Na₂SO₄-V | B3LYP | lattice constant a 5.900 Å | lattice constant b 9.933 Å | lattice constant c 12.359 Å [observed: a = 5.86 Å (oF56, on the paper's own axes)]
spinel CuV₂S₄ | RPBE | lattice constant a 9.990 Å [observed: a = 9.824 Å (spinel)]
orthorhombic BaV₂O₆·H₂O (space group #19) | vdW-DF-cx | lattice constant a 7.340 Å | lattice constant b 8.970 Å | lattice constant c 9.778 Å
wurtzite GaN | r²SCAN | lattice constant a 3.188 Å | lattice constant c 5.192 Å [observed: a = 3.189, c = 5.186 Å (wurtzite, single crystal, 5e+19 carriers per cm³, 298 K, platelets grown at high pressure, high free-electron concentration, X-ray diffraction)]
orthorhombic Pb₃(B₃O₇)(NO₃) (space group #62) | LAK | lattice constant a 10.434 Å | lattice constant b 8.027 Å | lattice constant c 11.338 Å [observed: a = 10.348, b = 7.891, c = 11.212 Å (293 K, diffraction, on the paper's own axes)]
orthorhombic AlOCl (space group #59) | r²SCAN | lattice constant a 3.143 Å | lattice constant c 8.046 Å [observed: a = 3.61, b = 3.62, c = 7.67 Å (diffraction, on the paper's own axes)]
C16 Zr2Ni (space group I4/mcm) | HSE06 | lattice constant a 6.413 Å | lattice constant c 5.353 Å [observed: a = 6.483, c = 5.267 Å (CuAl2 (C16) type, 298 K)]
beta-AgI (space group P63mc) | LDA | lattice constant a 4.490 Å | lattice constant c 7.331 Å [observed: a = 4.58, c = 7.494 Å (wurtzite, 298 K)]
zinc-blende BeTe | vdW-DF-cx | lattice constant a 5.639 Å [observed: a = 5.626 Å (sphalerite, 298 K)]
orthorhombic La₄Ni₃O₁₀ (space group #64) | BLYP | lattice constant a 5.478 Å | lattice constant b 28.674 Å | lattice constant c 5.616 Å [observed: a = 5.413, b = 27.96, c = 5.462 Å (diffraction, on the paper's own axes)]
orthorhombic KFeO₂ (space group #61) | vdW-DF3-opt2 | lattice constant a 5.519 Å | lattice constant b 11.099 Å | lattice constant c 15.846 Å [observed: a = 5.577, b = 11.227, c = 15.89 Å (diffraction, on the paper's own axes)]
orthorhombic LiFePO₄ (space group #62) | vdW-DF-cx | lattice constant a 10.232 Å | lattice constant b 5.997 Å | lattice constant c 4.689 Å [observed: a = 10.316, b = 6.01, c = 4.699 Å (293 K, diffraction, on the paper's own axes)]
Tb4GaSbS9 (space group Aea2) | HSE06+D3 | lattice constant a 13.336 Å | lattice constant b 13.623 Å | lattice constant c 13.828 Å [observed: a = 13.53, b = 13.85, c = 14.05 Å (293 K, diffraction, on the paper's own axes)]
iridarsenite (IrAs₂) (space group #14) | r2SCAN+D3 | lattice constant a 6.060 Å | lattice constant b 6.072 Å | lattice constant c 6.162 Å | cell angle β 112.97 degrees [observed: a = 6.055, b = 6.072, c = 6.159 Å (powder, on the paper's own axes)]
orthorhombic Sr₂Bi₂O₅ (space group #62) | rev-vdW-DF2 | lattice constant a 14.354 Å | lattice constant b 6.204 Å | lattice constant c 7.662 Å [observed: a = 14.307 Å (powder XRD, on the paper's own axes)]
Na2IrO3 (space group C2/m) | rVV10 | lattice constant a 5.549 Å | lattice constant b 9.576 Å | lattice constant c 5.598 Å | cell angle β 109.65 degrees [observed: a = 5.427, b = 9.395, c = 5.614 Å (monoclinic honeycomb, single crystal, x-ray diffraction, on the paper's own axes)]